Computed values

At the HSE12s level, Hf5ZrAl2C2 [Amm2, #38] (remark: doubtful: it includes the strain energy of another functional's geometry) shows an energy of mixing from Zr3AlC and Hf3AlC in the Cmcm structure of -0.214 meV/atom.
According to vdW-DF2, a neutral P vacancy (site 2 of 3) in Sr2AgCu3P4 [P-4m2, #115] (cell size N_atoms = 30) has a density of states within about 0.4 eV of the Fermi level of 0.351 states/eV per atom.
According to HISS, the (001) surface of CaMgF4 [C2/c] (7.8 Å film) has a computed smallest direct gap of 9.014 eV.
At the DFT-PBEsol level, CaLa4N4(001) surface [I4/m, #87] (5.3 Å thick) shows a density of states within about 0.2 eV of the Fermi level of 0.444 states/eV per atom.
At the DFT-HSE06 level, a neutral Se vacancy (site 5 of 7) in ordered ZnS0.125Se0.875 [P3m1, #156] (cell size N_atoms = 48) shows a computed widest gap near the Fermi level of 2.318 eV and a computed gap between filled and empty levels of 2.318 eV.
According to DFT-PBEsol, La2PdGe2 [C2/m, #12] has a lowest optical phonon at the zone centre (negative if imaginary) of 28.49 cm⁻¹.
At the DFT-PBEsol level, a (10-10)-oriented surface of Fe2Si (diiron silicide) [P-62m, #189] (16.7 Å thick) shows a magnetic moment of 1.29 μB per atom.
At the HSEsol level, YCo3O6 [C2/m, #12] shows a computed widest gap near the Fermi level of 3.984 eV and a computed gap between filled and empty levels of 3.984 eV.
At the DFT-r2SCAN level, Ta2WMo5 [Fmmm] shows a density of 13.16 g/cm³, a mean distance to the nearest neighbour of 2.748 Å and a mean distance from W to its 8 nearest neighbours of 2.739 Å.
According to DFT-PBEsol, Au4Cu4In [I4/m] (remark: without LO-TO splitting) has a highest zone-center phonon of 228 cm⁻¹.
According to DFT-HSE06, L12 FePd3(311) surface (6.9 Å thick) (remark: doubtful: the cells may be in different spin or electronic states, so their differences needn't come from the stated change) has a work function of 4.61 eV.
According to DFT-r2SCAN, Cd2Hg2ZnS5 [I-4m2] has an electron effective mass of 0.11 electron masses.
At the BEEF-vdW level, LaRh3Ga2 [P6/mmm, #191] shows a density of states within about 0.4 eV of the Fermi level of 0.503 states/eV per atom.
According to HSE03, a nanosheet of TaVMo2O11 [R3m, #160] (1 layer thick) (remark: doubtful) has an electron affinity of 7.33 eV.
At the PET-OMat-S (machine-learned potential) level, a S dopant on a Se site (site 3 of 4) in wurtz-kesterite Li2ZnGeSe4 (1 out of 16) shows a substitution energy of -0.20 eV.
According to r2SCANh, GeSb2Te4 (GST124) [R3m, #160] (remark: doubtful) has a computed widest gap near the Fermi level of 0.516 eV and a computed gap between filled and empty levels of 0.516 eV.
At the v2-sregTM level, a sheet of GeS [P63mc] (1 layer) (remark: doubtful) shows an ionization energy of 6.72 eV. Experiment gives GeS (orthorhombic (GeS-type, Pnma)) an ionisation energy of 5.7 eV (photoemission).
At the DFT-r2SCAN level, Sb substituting for Te (site 3 of 4) in a sheet of Hf5Se6Te4 (1 in 8) (remark: doubtful) shows a work function of 5.42 eV.
According to DFT-HSE06, Pb2Hf5ZrO14 [Pm, #6] has a computed band gap of 4.29 eV.
At the PET-OMAD-S (machine-learned potential) level, a neutral W vacancy (site 3 of 3) in Ta2NbW3C6 [Cm, #8] (24-atom host supercell, chemical potentials taken from the elemental phases) shows a formation energy of 5.91 eV.
At the DFT-r2SCAN level, a neutral Pd vacancy (site 2 of 4) in Mg2TaPd9 [P4/mmm, #123] (24-atom host supercell, chemical potentials taken from the elemental phases) shows a formation energy of 1.29 eV.
At the DFT-PBEsol level, RbBeCl3 [Cmc2_1, #36] shows a computed smallest direct gap of 5.439 eV.
According to HISS+SOC, HfZrV2C3N [P2/m] has a computed band gap of 0.00 eV.
According to DFT-r2SCAN, a neutral Si vacancy (site 3 of 8) in Si2CGe [Cm, #8] (cell size N_atoms = 48) has a mean outward shift of the defect site's first shell of neighbours of -0.384 Å and a largest shift of a host atom of 0.417 Å.
According to DFT-r2SCAN, a Bi dopant on a Pb site (site 1 of 4) in Pb7Se2Te5 [P-1, #2] (1 out of 14) has a lattice constant a of 4.579 Å, a lattice constant b of 7.842 Å, a lattice constant c of 13.63 Å, a mean distance from the doped site to its 6 nearest neighbours of 3.129 Å and a change in volume per atom of -0.137 %.
At the SevenNet-l3i5 (machine-learned potential) level, a neutral Co vacancy (next to 8 Co and 4 Ir) in TiIrCo6 [P4/mmm, #123] (32-atom host supercell, chemical potentials taken from the elemental phases) shows a formation energy of 1.27 eV.
According to DFT-HSE06, Li2AgAsSe4 [I-42m, #121] has an electron effective mass of 0.48 electron masses.
According to r2SCAN+rVV10+SOC, a Tl dopant on a Ga site in BaCaZn2Ga2 [P-3m1, #164] (1 out of 8) has a density of states within about 0.4 eV of the Fermi level of 0.444 states/eV per atom.
According to DFT-r2SCAN, the (100) surface of TiSiO4 [P-421m] (10.9 Å film) has an ionization energy of 7.97 eV.
According to MACE-MPA-0 (machine-learned potential), the (11-20) surface of Ga4NP2Sb [P3m1] (7.6 Å film) has a surface energy of 0.20 J/m².
According to DFT-PBEsol, BaPbTiNbO6 [I4/mmm, #139] has a formation energy of -2.72 eV per atom.
According to DFT-r2SCAN, the (11-20) surface of Zr2ZnN [R-3m] (6.5 Å film) has a surface energy of 1.92 J/m².